Computed values

Zn2AuInTe4 in Pc by r2SCAN+rVV10 → bulk modulus 51 GPa
KVTeO6 in Ima2 by r2SCAN+U → bulk modulus 74 GPa
Li2AgSb in F-43m by r²SCAN → bulk modulus 50 GPa
La3Mo2O10 in P1 by r2SCAN+U → bulk modulus 97 GPa
ordered In0.2Ga0.4Al0.4Sb in C2 by r2SCAN+rVV10 → bulk modulus 54 GPa
Y5Si3 in P6_3/mcm by r²SCAN → bulk modulus 75 GPa
Mg4P6ON12 in I-43m by r²SCAN → bulk modulus 155 GPa
IrV(BO3)2 in R-3 by r2SCAN+U → bulk modulus 222 GPa
Ga3AsSe3 in R3m by r2SCAN+rVV10 → bulk modulus 53 GPa
LaAcTc2O10 in P-4m2 by r²SCAN → bulk modulus 18 GPa
K3Ta2As in Cmcm by r²SCAN → bulk modulus 13 GPa
Nd2PdPtO5 in Pna21 by r²SCAN → bulk modulus 100 GPa
Sr21La6O26 in Fm-3m by r²SCAN → bulk modulus 96 GPa
CsPbH3 in R3m by r²SCAN → bulk modulus 10 GPa
Ag2Cd2GaAsTe6 in Cm by r²SCAN → bulk modulus 28 GPa
BaPd2Ge2 in I4/mmm by r²SCAN → bulk modulus 50 GPa
VMoO5 in P4/n by r2SCAN+U+rVV10 → bulk modulus 38 GPa
BiBO3 in Cc by r²SCAN → bulk modulus 83 GPa
ZnBeTe2 in R3m by r2SCAN+rVV10 → bulk modulus 56 GPa
KAgV2Te2O12 in P-3 by r2SCAN+U → bulk modulus 70 GPa
CaAsPO6 in P-6c2 by r²SCAN → bulk modulus 148 GPa
Ca5Fe2N4 in P4/ncc by r²SCAN → bulk modulus 68 GPa
Pa4TiMo in P6/mmm by GGA-PBEsol → bulk modulus 134 GPa
Li2Zn4O5 in I-4 by r²SCAN → bulk modulus 125 GPa
TmScO3 in R-3 by r²SCAN → bulk modulus 176 GPa
Na5InSe4 in Pbca by r2SCAN+rVV10 → bulk modulus 26 GPa
Mg4Cu4Sn3Ge in P-43m by r²SCAN → bulk modulus 75 GPa
Fe2Ni in Cmcm by r²SCAN → bulk modulus 185 GPa [expt.: Fe2Ni (alloy, Fm-3m): bulk modulus 101.6 GPa (298 K, adiabatic)]
LuAuGe in F-43m by r²SCAN → bulk modulus 101 GPa
Fe2RuTe6 in P-31m by r²SCAN → bulk modulus 101 GPa
Al4SbAs3 in Pmn21 by r2SCAN+rVV10 → bulk modulus 71 GPa
ScTi3S4 in P-6m2 by r²SCAN → bulk modulus 134 GPa